| Compound | Symmetry | Case | Functional | Result | lab value |
|---|---|---|---|---|---|
| Hf5Co2Sb | Fmmm | Sc substituting for Hf (3-fold site), 1 in 20 | r²SCAN | lattice constant a 9.883 Å; lattice constant b 9.855 Å; lattice constant c 12.72 Å; mean distance from the doped site to its 3 nearest neighbours 2.713 Å; change in volume per atom -0.141 % | - |
| Ba2InO3Br | P4/nmm | - | HSE06 | lattice constant a 4.249 Å; lattice constant c 15.77 Å | - |
| NiAs-type AlAs | - | Al-site Na, 2.78% Na | r²SCAN | lattice constant a 3.755 Å; lattice constant c 5.958 Å; mean distance from the doped site to its 6 nearest neighbours 2.765 Å; change in volume per atom 0.589 % | - |
| GaRuF6 | R-3 | - | r²SCAN | lattice constant a 4.954 Å; lattice constant c 13.44 Å | - |
| MgCd3S4 | P3m1 | In substituting for Mg, 1 in 4 | r²SCAN | lattice constant a 4.159 Å; lattice constant c 13.48 Å; mean distance from the doped site to its 4 nearest neighbours 2.601 Å; change in volume per atom 1.804 % | - |
| BiFeO4 | I4_1md | - | r²SCAN | lattice constant a 6.881 Å; lattice constant c 6.239 Å; density 7.392 g/cm³; mean distance to the nearest neighbour 1.899 Å; shortest distance between two atoms 1.819 Å | - |
| BaAgBi | P63/mmc | Cs substituting for Ba, 1 in 8 | r²SCAN | lattice constant a 4.959 Å; lattice constant c 9.625 Å; mean distance from the doped site to its 12 nearest neighbours 3.798 Å; change in volume per atom 2.153 % | - |
| orthorhombic VYO3 | - | - | r²SCAN | lattice constant a 5.671 Å; lattice constant b 7.527 Å; lattice constant c 5.259 Å; density 5.558 g/cm³; mean distance to the nearest neighbour 2.032 Å; shortest distance between two atoms 1.979 Å | a = 5.589, b = 7.55, c = 5.282 Å (diffraction, on the paper's own axes) |